Compound, Symmetry, System, measured, Functional, Remark, Result
AuSn2Sb, R3m, -, -, HSE06, -, volume per atom 26 A^3/atom
Ti3Al3Si2C4, P-3m1, -, -, r2SCAN+SOC, -, volume per atom 12 A^3/atom
Mg2SeTe, P3m1, "(0001) plane strained biaxially by -1.5%, remaining dimensions unchanged", -, r2SCAN, -, theoretical E_g 2.4 eV
PbSc2GeO6, R3, -, -, PBEsol, -, direction-averaged hole mass m_h (harmonic mean) 2.514 mₑ; VRH shear modulus G 60.20 GPa; isotropic Young's modulus in the Voigt–Reuss–Hill (VRH) scheme 159.9 GPa; C11 262.8 GPa; C12 128.3 GPa
BaSr3H4N4, Imm2, -, -, HSE06, doubtful: it includes the strain energy of another functional's geometry, alloy formation enthalpy from the Cmcm parent compounds SrHN and BaHN 12.27 meV per atom
CaFe2Si2N, I4/mmm, -, -, r2SCAN, -, lowest zone-center optical phonon frequency (negative if imaginary) 142.3 1/cm
skippenite (Bi2Se2Te), -, +1.2% shear deformation between [1-100] and [11-20], "unstrained Bi2Se2Te (rhombohedral tetradymite-type, R-3m): highest zone-centre phonon 159 cm⁻¹ (300 K, polarised micro-Raman)", rVV10, without LO-TO splitting, maximum zone-center phonon frequency (no LO-TO splitting) 158 1/cm
Al2GaP3, R3, -, -, r2SCAN+D3(BJ), without LO-TO splitting, maximum zone-center phonon frequency (no LO-TO splitting) 446 1/cm
Al4SbAs3, Pm-3m, -, -, LDA, -, electronic DOS in a window of about ±0.4 eV centered on the Fermi energy 0.412 states/eV per atom; VRH shear modulus G 20.90 GPa; isotropic Young's modulus in the Voigt–Reuss–Hill (VRH) scheme 57.85 GPa; maximum phonon frequency at Γ (simulation cell) 306.5 1/cm; Poisson's ratio (Voigt–Reuss–Hill average) 0.384; longitudinal wave velocity of the polycrystalline aggregate 4.737 km s⁻¹
marcasite-type iron diselenide, -, 2 GPa, "FeSe2 (orthorhombic, Pnnm) at ambient pressure: band gap 1.0 eV", GLLB-SC, -, theoretical E_g 0.9 eV
CdIn2GeO6, R-3, -, -, optB88-vdW, doubtful: it includes the strain energy of another functional's geometry, formation energy per atom -1.6 eV/atom
GaAl3P3N, Pmm2, -, -, DD-r2SCANH, -, theoretical E_g 1.9 eV
Cu2AlSi2, P-3m1, -, -, OFR2, -, formation energy per atom 0.1 eV/atom
D022 TaPd3, I4/mmm, uniaxial strain ∥ [100]: +1.2%, unstrained TaPd3 (I4/mmm): volume 15.01 Å³/atom (diffraction), EAM (force field), -, volume per atom 16 A^3/atom
NaTaOCl4, C2, -, -, r2SCAN+D3(BJ), -, theoretical E_g 3.2 eV
Al2NP, P3m1, +1.6% biaxial strain in the (11-20) plane, -, PET-OMat-S (machine-learned potential), -, strain-induced change in total energy 5.676 meV per atom; mean biaxial stress (tension positive) 3.679 GPa